Simulation summary

Q: What does WC give for orthorhombic FePtCu (space group Imm2, #44) (spins up-up-down)?
A: The density of electronic states g(E) within roughly 0.4 eV on either side of the Fermi level is 0.833 states/eV per atom, the spin polarisation near the Fermi level is -8.27 %, the largest local spin magnetic moment μ_spin is 2.936 Bohr magnetons and the energy relative to the FM-initialized state is 156.5 meV per Fe atom.

Task: estimate the rev-vdW-DF2 result for Nb3Se2 (space group I4/mmm) (+1% biaxial strain in the (001) plane).
Answer: density of electronic states g(E) within roughly 0.2 eV on either side of the Fermi level 0.445 states/eV per atom, energy difference ΔE with respect to the unstrained lattice 4.003 meV/atom and mean in-plane stress σ∥ (positive = tensile) 3.347 GPa

Q: What does GGA-PBEsol give for orthorhombic Ca3YNP2 (space group Immm, #71) (+0.75% uniaxial strain along [001])?
A: The conduction-band effective mass is 0.24 m_0.

Task: estimate the HSE result for Li2PbGeS3Se (space group Cm).
Answer: volume 21.7 Å³/atom

Task: estimate the r²SCAN result for rhombohedral MgAlAsSe (space group R3m, #160).
Answer: C13 34.01 GPa, C33 116.8 GPa, C44 21.40 GPa, ν_VRH 0.301, longitudinal wave speed cL in a polycrystal 5.330 km s⁻¹ and transverse sound velocity vt of the polycrystalline aggregate 2.846 km s⁻¹

Task: estimate the GGA-PBEsol result for Au8AgSi2 (space group C2/m).
Answer: volume 16.8 Å³/atom

As measured, Li2O (Fm-3m) has an optical gap of 6.6 eV (optical absorption).
Q: What does HSE give for orthorhombic Li2O (space group Pnma, #62)?
A: The theoretical VBM–CBM gap is 7.54 eV.

Q: What does rVV10 give for triclinic YGaI2Cl2 (space group P-1, #2) (+1% biaxial strain in the (001) plane)?
A: The orientationally averaged effective hole mass (harmonic average) is 0.759 m_0, the energy difference ΔE with respect to the unstrained lattice is 0.495 meV/atom and the mean in-plane stress σ∥ (positive = tensile) is 0.210 GPa.

Q: What does EAM (force field) give for monoclinic MoAu3Ni (space group C2/c, #15)?
A: The wavenumber of the lowest-lying optical phonon at the Brillouin zone centre (negative if imaginary) is 32.47 1/cm.

Task: estimate the r²SCAN result for TiGa3 (space group Pm-3m).
Answer: density 6.920 g/cm3, mean NN distance 2.794 Å, a-axis lattice constant 3.951 Å and Ga-site bond length averaged over the 12 nearest neighbours 2.794 Å

Q: What does HSE give for orthorhombic Cs2PdF3Br (space group Amm2, #38)?
A: The theoretical smallest valence-to-conduction band gap at the same k-point is 3.450 eV.

Q: What does RPA@r2SCAN give for cubic Sc3Ga (space group Pm-3m, #221) (remark: doubtful: it includes the strain energy of another functional's geometry)?
A: The formation energy is -0.30 eV per atom.

Q: What does DD-RSH-CAM give for Mg2ZnGeO4 (space group C2/m)?
A: The E_onset (α = 10 μm⁻¹) is 4.391 eV, the reflectance at 589 nm is 13.20 %, the refractive index at 589 nm is 2.141, the extinction coefficient κ (λ = 589 nm) is 0.000, the refractive index at 193 nm is 2.620 and the extinction coefficient κ (λ = 193 nm) is 0.734.

Task: estimate the SCAN result for trigonal SnSi5 (space group P-3m1, #164).
Answer: density of electronic states g(E) within roughly 0.4 eV on either side of the Fermi level 0.195 states/eV per atom

Task: estimate the vdW-DF-cx result for C46H26Br6N8O12 (space group P-1).
Answer: theoretical smallest valence-to-conduction band gap at the same k-point 1.323 eV

Task: estimate the HSE result for BaPbIrGe2 (space group I4mm).
Answer: C33 144.1 GPa, C44 32.64 GPa, ν_VRH 0.285, longitudinal wave speed cL in a polycrystal 3.823 km s⁻¹, transverse sound velocity vt of the polycrystalline aggregate 2.094 km s⁻¹ and Debye temperature (elastic) 242.5 K